DFT results

According to HSE06 hybrid DFT, BiVO4 in Pbcn has a calculated least direct gap of 3.73 eV and a calculated band gap with spin-orbit coupling of 3.49 eV. According to HSE06 hybrid DFT, cubic ZrHfEuBaO₆ in F4̄3m, No. 216 has a calculated least direct gap of 2.75 eV, a density of 7.57 g/cm³ and an energy above competing phases of 28 meV/atom. At the HSE06 hybrid DFT level, AuSc3O6 in P-1 shows a calculated least direct gap of 3.71 eV, a calculated band gap with spin-orbit coupling of 3.61 eV, a density of 6.22 g/cm³ and an energy above competing phases of 39 meV/atom. According to HSE06 hybrid DFT, rhombohedral Tl₂GeTeO₆ in R3, No. 146 has a calculated least direct gap of 3.24 eV. At the HSE06 hybrid DFT level, orthorhombic RbNb₃O₁₂Te₂ in Pbcm, No. 57 shows a calculated least direct gap of 3.94 eV and a calculated band gap with spin-orbit coupling of 3.85 eV. According to HSE06 hybrid DFT, orthorhombic ordered MgSe₀.₈S₀.₂ in Immm, No. 71 has a calculated least direct gap of 2.71 eV. At the HSE06 hybrid DFT level, tetragonal NbAcO₄ in I4₁/a, No. 88 shows a calculated least direct gap of 6.06 eV. According to HSE06 hybrid DFT, triclinic Ga₂Sr₃O₆ in P1, No. 1 has a calculated least direct gap of 4.54 eV and a calculated band gap with spin-orbit coupling of 4.54 eV. According to HSE06 hybrid DFT, rhombohedral CoZnF₆ in R3̄, No. 148 has a calculated least direct gap of 2.53 eV, a density of 3.76 g/cm³ and an energy above competing phases of 61 meV/atom. According to HSE06 hybrid DFT, monoclinic ordered GeSe₀.₇₅S₀.₂₅ in Pm, No. 6 has a calculated least direct gap of 1.51 eV, a calculated band gap with spin-orbit coupling of 1.49 eV, a density of 4.94 g/cm³ and an energy above competing phases of 57 meV/atom. As measured, GeSe0.75S0.25 (alloy, Pnma) has a band gap of 1.27 eV (nanostructure, diffuse reflectance). According to HSE06 hybrid DFT, orthorhombic HfSrO₃ in Pnma, No. 62 has a calculated least direct gap of 5.86 eV. In experiments on HfSrO3 (Pnma), the band gap is 6.1 eV (film, spectroscopic ellipsometry). At the r2SCAN+rVV10 level, ilmenite-type NbNaO₃ in R3̄, No. 148 (no spin) shows a calculated least direct gap of 4.57 eV. As measured, NbNaO3 (Pbcm) has a smallest direct gap of 4.45 eV (295 K, spectroscopic ellipsometry). According to HSE06 hybrid DFT, orthorhombic Ti₄BaO₉ in Pmmn, No. 59 has a calculated least direct gap of 4.68 eV and a calculated band gap with spin-orbit coupling of 4.43 eV. When Ti4BaO9 (Pmmn) is measured, the band gap is 3.7 eV. According to HSE06 hybrid DFT, tetragonal AlInCu₂Se₄ in I4̄, No. 82 has a calculated least direct gap of 1.48 eV and a calculated band gap with spin-orbit coupling of 1.40 eV. According to HSE06 hybrid DFT, monoclinic MgTeO₄ in P2/c, No. 13 has a calculated least direct gap of 3.80 eV and a calculated band gap with spin-orbit coupling of 3.70 eV. According to HSE06 hybrid DFT, triclinic FeSb₃C₈N₈H₂₀F₂₄ in P1, No. 1 has a calculated least direct gap of 3.73 eV. At the HSE06 hybrid DFT level, tetragonal ZnBaAsF in P4/nmm, No. 129 shows a calculated least direct gap of 1.01 eV. According to HSE06 hybrid DFT, trigonal Mo₂Mg₄O₉ in P3̄c1, No. 165 (no spin) has a calculated least direct gap of 1.52 eV and a density of 4.61 g/cm³. At the HSE06 hybrid DFT level, zinc-blende BeSe in F-43m shows a calculated least direct gap of 5.34 eV and a calculated band gap with spin-orbit coupling of 3.35 eV. In experiments on it, the smallest direct gap is 5.5 eV (zincblende, direct gap at zone centre) and the band gap is 4.0 eV. At the HSE06 hybrid DFT level, monoclinic Pb₂O₅S in C2/m, No. 12 shows a calculated least direct gap of 4.49 eV and a calculated band gap with spin-orbit coupling of 4.15 eV. According to HSE06 hybrid DFT, monoclinic WHgO₄ in C2/c, No. 15 has a calculated least direct gap of 4.08 eV and a calculated band gap with spin-orbit coupling of 3.70 eV. At the HSE06 hybrid DFT level, monoclinic HgAg₄Ge₂S₇ in Cc, No. 9 shows a calculated least direct gap of 1.68 eV. According to HSE06 hybrid DFT, orthorhombic Cu₂LiPS₄ in Pmn2₁, No. 31 has a calculated least direct gap of 2.85 eV. At the HSE06 hybrid DFT level, rhombohedral InZnSbSe in R3m, No. 160 shows a calculated least direct gap of 0.19 eV and a calculated band gap with spin-orbit coupling of 0.00 eV.